First-principles data

compound; space group; system; functional; remark; result; experiment
bcc Sn; Im-3m, #229; -; DFT (PBEsol); -; volume 26.2 Å³ per atom; Sn (I41/amd): volume 27.06 Å³/atom (298 K, diffraction)
ordered Si0.25Ge0.75; P63mc, #186; -; DFT (PBE); doubtful: the gap is so narrow that the bands may be crossed or inverted; computed band gap 0.12 eV; -
ruthenium nickel silicide RuNiSi4; P4/mmm, #123; -; DFT (PBE); -; "density 5.283 g/cm³; mean distance to the nearest neighbour 2.376 Å; lattice constant a 3.880 Å; lattice constant c 5.681 Å; mean distance from the Ni site to its 8 nearest neighbours 2.361 Å"; -
platinum tungsten selenide PtWSe4; P2/m, #10; using the PtWS4 cell parameters; DFT (PBE); -; computed band gap 0.00 eV; -
SnSSe; -; two-dimensional crystal; PW91; doubtful; ionization potential 6.15 eV; -
MgMn; Pm-3m; on the lattice of LiMg; WC; -; net magnetic moment 1.90 μB per atom; -
ordered In0.4Ga0.6P; R3m, #160; -; DFT (PBEsol); -; volume 22.2 Å³ per atom; -
lanthanum yttrium gallium oxide LaYGa2O6; R32, #155; -; DFT (PBEsol); -; volume 11.3 Å³ per atom; -
AuCu3-type YTl3; Pm-3m, #221; -; SCAN; -; mean Fermi velocity 6.949 10⁵ m/s; -
CuAu-ordered InGaP2; P-4m2; -; DFT (PBEsol); -; volume 22.9 Å³ per atom; -
InBN2; P3m1, #156; -; DFT (PBEsol); -; mean electron effective mass 0.18 electron masses; -
CO2; P6222, #180; -; r2SCAN+D3(BJ); doubtful; hole mass (harmonic mean over directions) 1.727 m_e; -